Computed values

- ordered YNi₂In₀.₅Ga₁.₅ (space group P4̄m2): DFT (r2SCAN) enthalpy of formation -0.53 eV per atom
- PdRuZrSc (space group F4̄3m): DFT (r2SCAN) enthalpy of formation -0.72 eV per atom
- In₂TlIO₈ (space group Cmmm): DFT (r2SCAN) enthalpy of formation -1.03 eV per atom
- Cu₂Ge (space group I4/mmm): DFT (r2SCAN) enthalpy of formation 0.12 eV per atom
- PtIrRh₄Ni₂ (space group P4/mmm): DFT (r2SCAN) enthalpy of formation -0.01 eV per atom
- C6H4AgN5 (space group P-1): r²SCAN+rVV10 enthalpy of formation 0.16 eV per atom
- Cs₇O (space group P6̄m2): DFT (r2SCAN) enthalpy of formation -0.45 eV per atom
- CeGe2O6 (space group C2/c): DFT (r2SCAN) enthalpy of formation -2.34 eV per atom
- ordered Mg₁.₅Zn₂.₅Ag (space group P1̄): DFT (r2SCAN) enthalpy of formation -0.12 eV per atom
- Fe₂ZnO₄ (space group R3m): r²SCAN+U enthalpy of formation -1.69 eV per atom; vs expt.: Fe2ZnO4 (Fd-3m): formation enthalpy -1172 kJ/mol (298 K, Barin's thermochemical tables)
- YBC (space group C2/m): DFT (r2SCAN) enthalpy of formation -0.58 eV per atom
- Au₉Ag₂Mg (space group P4/mmm): DFT (r2SCAN) enthalpy of formation -0.17 eV per atom
- PdMgSrBa (space group R3m): r²SCAN+rVV10 enthalpy of formation -0.31 eV per atom
- C11H11N5O5 (space group P-1): r²SCAN+rVV10 enthalpy of formation -0.32 eV per atom
- TiRb₂P₂ (space group Ibam): r²SCAN+rVV10 enthalpy of formation -0.81 eV per atom
- AgF (space group I4/mmm): DFT (r2SCAN) enthalpy of formation -1.10 eV per atom; vs expt.: AgF (rock salt (B1), Fm-3m): formation enthalpy -204.6 kJ/mol (298.15 K)